Formula & Space group & Method & Volume per atom [Å^3/atom] & lab value \\
\hline
HgSnF$_{6}$ & R$\bar{3}$ & r2SCAN+rVV10 & 14.5 & - \\
CaAgBi & P$\bar{6}$2m & r2SCAN & 26.4 & - \\
Ba$_{2}$ZrSi$_{2}$O$_{8}$ & P4bm & PBEsol & 15.1 & - \\
NaRuHgAs & P4/nmm & PBEsol & 21.0 & - \\
rock-salt AgCl & Fm$\bar{3}$m & r2SCAN+rVV10 & 20.8 & volume 21.33 Å³/atom (diffraction) \\
MnCrO$_{4}$ & Cmmm & r2SCAN & 9.3 & MnCrO4 (Cmcm): volume 12.84 Å³/atom (298 K, diffraction) \\
AuAlSiSe4 & I-4 & r2SCAN & 24.2 & - \\
AuSH & Aem2 & r2SCAN+D4 & 18.1 & - \\
PbBeF4 & I41/a & r2SCAN & 12.8 & PbBeF4 (Pnma): volume 12.91 Å³/atom (diffraction) \\
Ba$_{2}$TiO$_{4}$ & Cmcm & r2SCAN & 15.4 & Ba2TiO4 (P21/c): volume 17.61 Å³/atom (diffraction) \\
CsCl-type YbAg & - & r2SCAN+rVV10 & 23.1 & volume 24.89 Å³/atom (diffraction) \\
AgCuI2 & P-4m2 & r2SCAN+D4 & 30.7 & - \\
NaSrInO$_{3}$ & C2/m & HSE06 & 13.7 & - \\
La(CN2)F & Cmcm & r2SCAN & 13.3 & - \\
Na2AuSb & Cmcm & r2SCAN+rVV10 & 25.1 & volume 25.62 Å³/atom (diffraction) \\
Ag$_{3}$AsO$_{4}$ & P$\bar{4}$3n & HSE06 & 14.8 & volume 14.31 Å³/atom (diffraction) \\
Li$_{2}$Hg$_{2}$GePo$_{5}$ & C2 & HSE06 & 35.0 & - \\
TlHS & I4/m & HSE06 & 22.7 & - \\
K$_{2}$Se$_{5}$ & Cmcm & r2SCAN+rVV10 & 28.0 & - \\
UHf$_{2}$C$_{3}$ & Immm & r2SCAN & 13.5 & - \\
BaTiPoO$_{6}$ & P312 & HSE06 & 15.9 & - \\
Li$_{3}$CoMnO$_{5}$ & C2/m & r2SCAN+U & 8.1 & - \\
BaUO$_{2}$F$_{4}$ & P$\bar{1}$ & r2SCAN & 15.4 & - \\
CaCr2Se4 & P2/m & r2SCAN & 22.9 & - \\
PbNb$_{2}$CF$_{2}$ & P$\bar{3}$m1 & PBEsol & 16.1 & - \\
Li$_{2}$ZnTiO$_{4}$ & I$\bar{4}$ & r2SCAN & 11.2 & - \\
Y$_{3}$Ru$_{3}$GeAs$_{2}$ & P$\bar{6}$2m & r2SCAN & 18.2 & - \\
alpha-GeTe & - & r2SCAN+rVV10 & 27.2 & GeTe (Fm-3m): volume 27.27 Å³/atom (diffraction) \\
Ir$_{3}$Be$_{2}$Si & P$\bar{3}$m1 & r2SCAN & 11.5 & - \\
Zr$_{4}$PSCl$_{4}$ & P$\bar{3}$m1 & vdW-DF3-opt2 & 21.1 & - \\
NbBr$_{5}$ & C2/m & r2SCAN+D4 & 32.2 & NbBr5 (P-1): volume 30.28 Å³/atom (215 K, diffraction) \\
Rb2TeI2Cl4 & I4/mmm & r2SCAN+rVV10 & 34.2 & - \\